Simulation summary

With GFN1-xTB (tight binding), we obtain for TiO2 in Fd-3m an atomic volume of 21.2 Å^3/atom. Experiment gives TiO2 (P42/mnm) a volume of 10.41 Å³/atom (diffraction).
With MACE-MPA-0+D3(BJ) (machine-learned potential), we obtain for 1T-HfSe2 in P-3m1 (+3% biaxial strain in the (0001) plane, other dimensions held) (remark: without LO-TO splitting) a highest phonon wavenumber at q = 0 (without LO–TO splitting) of 196 1/cm.
Calculations on SnV4Ge5 in I-4 (same cell size and shape as SnSi4Ge5) with r²SCAN yield a mean nearest-neighbor separation of 2.581 Å and an avg. NN distance at the V site (4 neighbors) of 2.517 Å.
With r²SCAN, we obtain for BaLi2 in P6/mmm (same cell size and shape as BaAu2) a mean nearest-neighbor separation of 3.030 Å and an avg. NN distance at the Li site (3 neighbors) of 2.799 Å.
Calculations on Na4Cl3Br in I4/mmm with GGA-PBE yield a ΔEf of -1.78 eV per atom.
With r²SCAN, we obtain for YAl3N4 in Cmmm a ΔEf of -1.31 eV per atom.
With PET-OMat-S (machine-learned potential), we obtain for WSi2O6 in C222 a min. optical phonon freq. at Γ (imag. as negative) of 49.12 1/cm.
Calculations on WGa3 in I4/mmm with GGA-PBE yield a density of states within about 0.2 eV of the Fermi energy of 0.744 states/eV per atom and a mean carrier speed at the Fermi energy of 3.464 10⁵ m/s.
Calculations on C15 TaV2 in Fd-3m (+2% uniaxial strain along [001]) with GGA-PBEsol yield an atomic volume of 14.7 Å^3/atom. Measurements on unstrained TaV2 (Fd-3m) find a volume of 15.29 Å³/atom (diffraction).
With rev-vdW-DF2, we obtain for InGaSe2Te in Cm a ΔEf of -0.35 eV per atom.
Calculations on In2Ga2SSe3 in P3m1 with MACE-MPA-0+D3(BJ) (machine-learned potential) yield a min. optical phonon freq. at Γ (imag. as negative) of 18.12 1/cm.
With GGA-PBEsol, we obtain for GaAl3As4 in Amm2 (-1.5% uniaxial deformation along [100]) a maximum first-shell bond length around gallium of 2.455 Å and an average lateral strain of 0.376 %.
With r²SCAN, we obtain for a freestanding sheet of CdBi2Te4 (same cell size and shape as MnBi2Te4) a mean nearest-neighbor separation of 3.035 Å, a vertical height h between the lowest and highest atoms of 11.10 Å and an avg. NN distance at the Cd site (6 neighbors) of 3.026 Å.
With CHGNet 0.3.0 (machine-learned potential), we obtain for In2PAs in Cm (under biaxial strain of +0.8% in the (001) plane) an atomic volume of 28.1 Å^3/atom.
Calculations on Nb3TaO8 in C222 (at 16 GPa) with r²SCAN yield a maximum first-shell bond length around oxygen of 2.169 Å and a change in cell volume of -7.761 %.
With r²SCAN, we obtain for Na2CoF4 in P21/c a largest local spin magnetic moment μ_spin of 2.730 μ_B.
Calculations on FeMnNiPt in P4/mmm with GGA-PBEsol yield a ΔEf of -0.06 eV per atom.
Calculations on SnSi2C3 in P3m1 (-3% biaxial strain in the (0001) plane) with revTPSS yield an energy relative to the unstrained structure of 31.52 meV atom⁻¹ and an average in-plane stress (tensile positive) of -14.13 GPa.
Calculations on Zn5Se4Te in I-4m2 (under biaxial strain of +2% in the (100) plane) with GGA-PBE yield a cell length c of 29.62 Å, a density of 5.035 g cm⁻³, a mean nearest-neighbor separation of 2.525 Å, a minimum distance from Te to its nearest neighbors of 2.644 Å, a maximum first-shell bond length around tellurium of 2.661 Å and a relative change in the (100) interplanar spacing of -1.277 %.
With GGA-PBEsol, we obtain for Ga-I (under biaxial strain of -2.4% in the (001) plane) (remark: without LO-TO splitting) a highest phonon wavenumber at q = 0 (without LO–TO splitting) of 249 1/cm. When unstrained Ga (Cmce) is measured, the highest zone-centre phonon is 246 cm⁻¹ (Raman scattering).
Calculations on CdCuO2 in P4/mmm with revTPSS (remark: doubtful: it includes the strain energy of another functional's geometry) yield a ΔEf of -0.57 eV per atom.
Calculations on Al3B5C in Amm2 with GGA-PBE yield a ΔEf of 0.12 eV per atom.
With GGA-PBE, we obtain for NbRu2Ir in Fm-3m (same cell size and shape as NbRu2Al) a density of states within about 0.2 eV of the Fermi energy of 1.959 states/eV per atom, a mean carrier speed at the Fermi energy of 2.414 10⁵ m/s, a polarization-averaged intraband plasma energy of 6.147 eV and a direction-averaged ρλ of 5.136 10⁻¹⁶ Ω m².
Calculations on TiVO4 in Cmmm (-2% uniaxial deformation along [010]) with GGA-PBE yield a maximum first-shell bond length around titanium of 1.979 Å and an average lateral strain of 0.274 %.